Compound, Symmetry, Case, Functional, Remark, Result, experiment
SnGeC5Si, I-4, -, PBEsol, -, conduction-band effective mass 5.31 m_e, -
Y2MnAsO8, I-4m2, "(100) surface, slab thickness = 7.1 Å", PBEsol, -, net spin moment 0.17 μB per atom, -
Ca2PdIn8, P4/mmm, "Ti substituting for Ca, 25% Ti", PBEsol, -, density of states within about 0.4 eV of the Fermi energy 0.430 states/eV per atom, -
YS, -, "(001) film, about 11 Å thick, with Mn for the outermost Y", PBEsol+SOC, -, density of states within about 0.2 eV of the Fermi energy 0.414 states/eV per atom; largest local magnetic moment (spin contribution) 4.075 Bohr magnetons; largest single-atom μ_orb (magnitude) 0.014 Bohr magnetons, -
Mg2La3In, P4/mmm, -, r2SCAN, -, cell length a 3.969 Å; c lattice constant 11.97 Å; density 5.108 g cm⁻³; mean nearest-neighbour distance 3.423 Å; minimum nearest-neighbour distance 3.421 Å, -
Sr4Cu3Ga, Pmm2, "neutral vacancy on the Sr sublattice (next to 6 Cu, 1 Ga and 6 Sr), 32-atom host supercell, chemical potentials taken from the elemental phases", r2SCAN+SOC, doubtful: it includes the strain energy of another functional's geometry, formation energy E_f 1.60 eV, -
NbSi, P213, -, LDA, -, density of states within about 0.4 eV of the Fermi energy 0.522 states/eV per atom, -
Au5CuBi4, -, "(110)-oriented film, approximately 12 Å thick, with P on the outermost Bi sites", r2SCAN, -, work function Φ 4.67 eV, -
MgPd2As, Cmcm, -, mBEEF, -, density of states within about 0.2 eV of the Fermi energy 0.350 states/eV per atom, -
RhCo2Ni, P3m1, "(11-20) surface, slab thickness = 3.8 Å", HSE06, -, net spin moment 1.54 μB per atom, -
MnNi4Ge, C2/m, "(100) surface, 15.0 Å film", PBEsol, -, surface energy σ 2.49 J/m², -
Pt2B, Fddd, "neutral H in an interstitial position, 24 atoms/cell", r2SCAN, -, displacement d_max of the most displaced host atom 0.053 Å, -
Ga3BN2P2, P3m1, "neutral vacancy on the N sublattice (next to 4 Ga), 32-atom host supercell, chemical potentials taken from the elemental phases", PBEsol, -, formation energy E_f 2.01 eV, -
Mg2SnSiN4, P21, "neutral vacancy on the Mg sublattice (site 2 of 2), 32-atom host supercell, chemical potentials taken from the elemental phases", PBEsol, -, formation energy E_f 6.60 eV, -
NaAgF2, P63/mmc, "neutral Na-on-Ag antisite defect, 32 atoms/cell", GW (G0W0@HSE06), -, calculated largest energy gap near the Fermi level 5.194 eV; calculated E_LUMO − E_HOMO 5.194 eV, -
KAgF6, R-3m, -, LDA, -, lowest zone-center optical phonon frequency (negative if imaginary) -76.43 cm-1, -
Sr2Ir2Sn, C2/c, "(100) surface, slab thickness = 9.9 Å", HSE06, doubtful: it includes the strain energy of another functional's geometry, surface energy σ 1.31 J/m², -
Ti4AlC2S, P-6m2, "neutral vacancy on the Al sublattice, 32 atoms/cell", r2SCAN, -, density of states within about 0.4 eV of the Fermi energy 0.418 states/eV per atom, -
RbCuO2, P21/m, -, HSE06, -, atomic volume 19.7 Å3/atom, RbCuO2 (Cmcm): volume = 19.50 Å³/atom (diffraction)
MgCdSeTe, R3m, -, LDA, -, harmonic average of the effective mass of holes over crystal directions 0.228 m_e, -
Pd2InSb, P21/c, "(100) surface, slab thickness = 7.9 Å", HSE06, -, calculated bandgap 0.00 eV, -
Cu2SnTe3, Cm, "Bi substituting for Cu, 1 in 10", r2SCAN+SOC, -, density of states within about 0.4 eV of the Fermi energy 0.292 states/eV per atom, -
U3PdPt2In3, P-6, -, PBEsol, -, atomic volume 20.9 Å3/atom, -
LaRh2NiGa4, R-3m, "neutral vacancy on the Ga sublattice (13-fold site), 32 atoms/cell", HSE06, -, density of states within about 0.4 eV of the Fermi energy 0.327 states/eV per atom, -